{"formula": "YBiV2O8", "sg": "I-4m2", "case": "at 300 K", "xc": "r²SCAN", "lattice thermal conductivity κ_L [W m⁻¹ K⁻¹]": 3.3, "κ_lat without phonon-isotope scattering [W m⁻¹ K⁻¹]": 3.3, "polycrystalline lattice thermal conductivity (100 nm grain size) [W m⁻¹ K⁻¹]": 2.6, "thermal diffusivity of the lattice [mm²/s]": 1.5, "volumetric specific heat at constant volume [MJ/(m³ K)]": 2.28, "specific-heat-weighted anharmonic phonon linewidth in percent of frequency": 3.3}
{"formula": "3R-cuprous ferrite", "case": "at 300 K", "xc": "r2SCAN+U", "lattice thermal conductivity κ_L [W m⁻¹ K⁻¹]": 23, "κ_lat without phonon-isotope scattering [W m⁻¹ K⁻¹]": 23, "polycrystalline lattice thermal conductivity (100 nm grain size) [W m⁻¹ K⁻¹]": 12, "thermal diffusivity of the lattice [mm²/s]": 8.0, "volumetric specific heat at constant volume [MJ/(m³ K)]": 2.87, "specific-heat-weighted anharmonic phonon linewidth in percent of frequency": 2.0, "measured": "thermal conductivity 6 W/(m K) (304 K)"}
{"formula": "CaMg2F6", "sg": "C2/m", "case": "at 300 K", "xc": "r²SCAN", "lattice thermal conductivity κ_L [W m⁻¹ K⁻¹]": 5.3, "κ_lat without phonon-isotope scattering [W m⁻¹ K⁻¹]": 5.3, "polycrystalline lattice thermal conductivity (100 nm grain size) [W m⁻¹ K⁻¹]": 4.0, "thermal diffusivity of the lattice [mm²/s]": 2.0, "volumetric specific heat at constant volume [MJ/(m³ K)]": 2.63, "specific-heat-weighted anharmonic phonon linewidth in percent of frequency": 3.5}
{"formula": "Zn2V3O8", "sg": "P1", "case": "at 600 K", "xc": "r2SCAN+U", "lattice thermal conductivity along the a axis [W m⁻¹ K⁻¹]": 4.3, "lattice thermal conductivity κ_l in the b direction [W m⁻¹ K⁻¹]": 3.7, "phonon thermal conductivity parallel to c [W m⁻¹ K⁻¹]": 4.5}
{"formula": "MgZnMnO4", "sg": "Imma", "case": "at 600 K", "xc": "r2SCAN+U", "lattice thermal conductivity along the a axis [W m⁻¹ K⁻¹]": 10, "lattice thermal conductivity κ_l in the b direction [W m⁻¹ K⁻¹]": 7.7, "phonon thermal conductivity parallel to c [W m⁻¹ K⁻¹]": 8.5}
{"formula": "Cr4V2O9", "sg": "P-3c1", "case": "at 600 K", "xc": "r2SCAN+U", "lattice thermal conductivity along the a axis [W m⁻¹ K⁻¹]": 9.0, "lattice thermal conductivity κ_l in the b direction [W m⁻¹ K⁻¹]": 9.0, "phonon thermal conductivity parallel to c [W m⁻¹ K⁻¹]": 9.1}
{"formula": "Ca2VO3", "sg": "Immm", "case": "at 300 K", "xc": "r2SCAN+U", "lattice thermal conductivity along the a axis [W m⁻¹ K⁻¹]": 27, "lattice thermal conductivity κ_l in the b direction [W m⁻¹ K⁻¹]": 24, "phonon thermal conductivity parallel to c [W m⁻¹ K⁻¹]": 22}
{"formula": "ZnAl10O16", "sg": "R3m", "case": "at 600 K", "xc": "r²SCAN", "lattice thermal conductivity along the a axis [W m⁻¹ K⁻¹]": 10, "lattice thermal conductivity κ_l in the b direction [W m⁻¹ K⁻¹]": 10, "phonon thermal conductivity parallel to c [W m⁻¹ K⁻¹]": 9.4}
{"formula": "AuCr2Se4", "sg": "Fd-3m", "case": "at 300 K", "xc": "r²SCAN", "remark": "metallic, and in good metals electrons carry most of the heat; the lattice part leaves out scattering by electrons, so may be too high", "lattice thermal conductivity κ_L [W m⁻¹ K⁻¹]": 3.5, "κ_lat without phonon-isotope scattering [W m⁻¹ K⁻¹]": 3.5, "polycrystalline lattice thermal conductivity (100 nm grain size) [W m⁻¹ K⁻¹]": 2.0, "thermal diffusivity of the lattice [mm²/s]": 1.9, "volumetric specific heat at constant volume [MJ/(m³ K)]": 1.82, "specific-heat-weighted anharmonic phonon linewidth in percent of frequency": 1.7}
{"formula": "Ba6PdSe5", "sg": "C2/m", "case": "at 300 K", "xc": "r2SCAN+rVV10", "lattice thermal conductivity along the a axis [W m⁻¹ K⁻¹]": 4.8, "lattice thermal conductivity κ_l in the b direction [W m⁻¹ K⁻¹]": 4.3, "phonon thermal conductivity parallel to c [W m⁻¹ K⁻¹]": 4.7}
{"formula": "BaTh(PO4)2", "sg": "C2/c", "case": "at 600 K", "xc": "r²SCAN", "lattice thermal conductivity along the a axis [W m⁻¹ K⁻¹]": 0.73, "lattice thermal conductivity κ_l in the b direction [W m⁻¹ K⁻¹]": 1.1, "phonon thermal conductivity parallel to c [W m⁻¹ K⁻¹]": 1.0}
{"formula": "zinc-blende ZnS", "sg": "F-43m", "case": "at 300 K", "xc": "r²SCAN", "lattice thermal conductivity κ_L [W m⁻¹ K⁻¹]": 36, "κ_lat without phonon-isotope scattering [W m⁻¹ K⁻¹]": 41, "polycrystalline lattice thermal conductivity (100 nm grain size) [W m⁻¹ K⁻¹]": 12, "thermal diffusivity of the lattice [mm²/s]": 19, "volumetric specific heat at constant volume [MJ/(m³ K)]": 1.91, "specific-heat-weighted anharmonic phonon linewidth in percent of frequency": 1.8, "measured": "thermal conductivity 27 W/(m K) (m-ZnS grade)"}
{"formula": "PbTa4O11", "sg": "R32", "case": "at 300 K", "xc": "r²SCAN", "lattice thermal conductivity along the a axis [W m⁻¹ K⁻¹]": 1.5, "lattice thermal conductivity κ_l in the b direction [W m⁻¹ K⁻¹]": 1.5, "phonon thermal conductivity parallel to c [W m⁻¹ K⁻¹]": 2.5}
{"formula": "LaYGa2O6", "sg": "Pmc21", "case": "at 600 K", "xc": "r²SCAN", "lattice thermal conductivity κ_L [W m⁻¹ K⁻¹]": 2.8, "κ_lat without phonon-isotope scattering [W m⁻¹ K⁻¹]": 2.8, "polycrystalline lattice thermal conductivity (100 nm grain size) [W m⁻¹ K⁻¹]": 2.3, "thermal diffusivity of the lattice [mm²/s]": 0.82, "volumetric specific heat at constant volume [MJ/(m³ K)]": 3.40, "specific-heat-weighted anharmonic phonon linewidth in percent of frequency": 6.1}
{"formula": "ordered Ga0.8Al0.2Sb", "sg": "R3m", "case": "at 300 K", "xc": "r2SCAN+rVV10", "lattice thermal conductivity along the a axis [W m⁻¹ K⁻¹]": 34, "lattice thermal conductivity κ_l in the b direction [W m⁻¹ K⁻¹]": 34, "phonon thermal conductivity parallel to c [W m⁻¹ K⁻¹]": 26}
{"formula": "Rb3Cu2Cl7", "sg": "Ccce", "case": "at 300 K", "xc": "r2SCAN+rVV10", "lattice thermal conductivity κ_L [W m⁻¹ K⁻¹]": 0.61, "κ_lat without phonon-isotope scattering [W m⁻¹ K⁻¹]": 0.61, "polycrystalline lattice thermal conductivity (100 nm grain size) [W m⁻¹ K⁻¹]": 0.54, "thermal diffusivity of the lattice [mm²/s]": 0.40, "volumetric specific heat at constant volume [MJ/(m³ K)]": 1.54, "specific-heat-weighted anharmonic phonon linewidth in percent of frequency": 7.0}
{"formula": "ordered Ba0.75Sr0.25Te", "sg": "Cmmm", "case": "at 300 K", "xc": "r2SCAN+rVV10", "lattice thermal conductivity along the a axis [W m⁻¹ K⁻¹]": 6.2, "lattice thermal conductivity κ_l in the b direction [W m⁻¹ K⁻¹]": 5.5, "phonon thermal conductivity parallel to c [W m⁻¹ K⁻¹]": 6.6}
{"formula": "NaBeSb", "sg": "P63/mmc", "case": "at 300 K", "xc": "r²SCAN", "lattice thermal conductivity along the a axis [W m⁻¹ K⁻¹]": 9.5, "lattice thermal conductivity κ_l in the b direction [W m⁻¹ K⁻¹]": 9.5, "phonon thermal conductivity parallel to c [W m⁻¹ K⁻¹]": 1.4}
{"formula": "double perovskite LiNd2OsO6", "case": "at 600 K", "xc": "r²SCAN", "lattice thermal conductivity along the a axis [W m⁻¹ K⁻¹]": 2.0, "lattice thermal conductivity κ_l in the b direction [W m⁻¹ K⁻¹]": 1.7, "phonon thermal conductivity parallel to c [W m⁻¹ K⁻¹]": 2.1}
{"formula": "calcium tantalum oxynitride", "sg": "Pmc21", "case": "at 300 K", "xc": "r²SCAN", "lattice thermal conductivity along the a axis [W m⁻¹ K⁻¹]": 4.1, "lattice thermal conductivity κ_l in the b direction [W m⁻¹ K⁻¹]": 3.4, "phonon thermal conductivity parallel to c [W m⁻¹ K⁻¹]": 4.2}
{"formula": "Pa6NpN12", "sg": "R-3", "case": "at 300 K", "xc": "r²SCAN", "lattice thermal conductivity along the a axis [W m⁻¹ K⁻¹]": 8.9, "lattice thermal conductivity κ_l in the b direction [W m⁻¹ K⁻¹]": 8.9, "phonon thermal conductivity parallel to c [W m⁻¹ K⁻¹]": 9.8}
{"formula": "neodymium vanadate", "sg": "I41/amd", "case": "at 600 K", "xc": "r²SCAN", "lattice thermal conductivity κ_L [W m⁻¹ K⁻¹]": 4.5, "κ_lat without phonon-isotope scattering [W m⁻¹ K⁻¹]": 4.5, "polycrystalline lattice thermal conductivity (100 nm grain size) [W m⁻¹ K⁻¹]": 3.6, "thermal diffusivity of the lattice [mm²/s]": 1.7, "volumetric specific heat at constant volume [MJ/(m³ K)]": 2.60, "specific-heat-weighted anharmonic phonon linewidth in percent of frequency": 4.2}
{"formula": "lanthanum oxybromide", "sg": "P4/nmm", "case": "at 300 K", "xc": "r²SCAN", "lattice thermal conductivity along the a axis [W m⁻¹ K⁻¹]": 6.7, "lattice thermal conductivity κ_l in the b direction [W m⁻¹ K⁻¹]": 6.7, "phonon thermal conductivity parallel to c [W m⁻¹ K⁻¹]": 1.8}
{"formula": "Sr3YCoO6", "sg": "R-3c", "case": "at 300 K", "xc": "r2SCAN+U", "lattice thermal conductivity κ_L [W m⁻¹ K⁻¹]": 7.5, "κ_lat without phonon-isotope scattering [W m⁻¹ K⁻¹]": 7.5, "polycrystalline lattice thermal conductivity (100 nm grain size) [W m⁻¹ K⁻¹]": 5.1, "thermal diffusivity of the lattice [mm²/s]": 3.0, "volumetric specific heat at constant volume [MJ/(m³ K)]": 2.48, "specific-heat-weighted anharmonic phonon linewidth in percent of frequency": 1.4}